DFT results

DFT-PBEsol predicts that Cr₂Tl intermetallic (I4/mmm, no. 139) (remark: without LO-TO splitting) has a top zone-centre optical mode of 334 cm^-1.
rigid-ion Morse (force field) gives Li2O (Fm-3m) (-2% biaxial strain in the (111) plane) a strain energy per atom of 5.109 meV/atom and a mean in-plane stress σ∥ (positive = tensile) of -5.128 GPa.
Experiment gives SiC (R3m) a volume of 10.33 Å³/atom (diffraction). DFT-PBEsol gives SiC (Pmma) a volume of 10.7 Å³ per atom.
vdW-DF gives Ti2N2O (Cmc21) (-3% uniaxial strain along [100]) a computed electronic band gap of 2.06 eV.
DFT-PBEsol gives TiAg₃Al₈ intermetallic (C222, no. 21) a crystal density of 4.640 g cm⁻³, a mean distance to the closest neighbouring atom of 2.695 Å, a lattice parameter along the a axis of 5.345 Å, a unit cell dimension b of 9.166 Å, a lattice constant c of 8.580 Å and an Ag-site bond length averaged over the 10 nearest neighbours of 2.723 Å.
DFT-PBE gives Ti4NbN5 (R-3m) (+3% uniaxial strain along [0001], other dimensions held) a near-Fermi-level density of states (DOS, window half-width ≈ 0.2 eV) of 0.410 states/eV per atom.
r²SCAN+rVV10 predicts that PdN₆H₁₂O₄ (C2/m, no. 12) (+2.4% isotropic strain within the (001) plane) has a strain energy per atom of 0.741 meV/atom and a mean in-plane stress σ∥ (positive = tensile) of 1.026 GPa.
DFT (LDA) gives Ge₂Si (C2/m, no. 12) a volume of 21.0 Å³ per atom.
GFN1-xTB (tight binding) predicts that the indium gallium nitride InGa₂N₃ (I4̄m2, no. 119) (-2% strain applied along the [001] axis) (remark: without LO-TO splitting) has a top zone-centre optical mode of 473 cm^-1.
MACE-MPA-0 (machine-learned potential) gives the gallium aluminum arsenide Ga₄Al₃As₇ (Cm, no. 8) (ordered Cm structure with 48% unlike-atom pairs) a Voigt–Reuss–Hill shear modulus of 34.20 GPa, a polycrystalline Young's modulus (Hill) of 88.73 GPa, a ν (Hill average) of 0.297, an empirically estimated Vickers hardness of 5.164 GPa, a polycrystalline longitudinal sound velocity of 5.157 km/s and an aggregate shear-wave velocity VS of 2.770 km/s.
DFT-PBEsol gives La₄B₂N₅ (C2/m, no. 12) (uniaxial [100] strain of +1.6%, laterally clamped) a near-Fermi-level density of states (DOS, window half-width ≈ 0.4 eV) of 0.144 states/eV per atom, a strain energy per atom of 3.029 meV/atom and a uniaxial stress (tension positive) of 4.168 GPa.
DFT-r2SCAN predicts that V4In2BO (P-3m1) has a volume of 13.9 Å³ per atom.
SevenNet-l3i5 (machine-learned potential) gives the zirconium iron telluride Zr₆FeTe₂ (P6̄2m, no. 189) (shear strain of +0.75% between the [0001] and [112̄0] directions) a strain energy per atom of 0.164 meV/atom and a shearing stress (τ) of 0.328 GPa.
HSE06@PBE gives Ga2AlSb3 (I-4m2) a computed smallest direct gap of 0.722 eV.
Experimentally, SrSe (Fm-3m) has a zone-centre TO phonon of 141 cm⁻¹. PBE+D3 gives rocksalt SrSe (Fm3̄m, no. 225) (remark: without LO-TO splitting) a top zone-centre optical mode of 134 cm^-1.
HSE06@PBE predicts that cristobalite-type BAsO₄ (+1% isotropic strain within the (110) plane) has a computed smallest direct gap of 6.894 eV.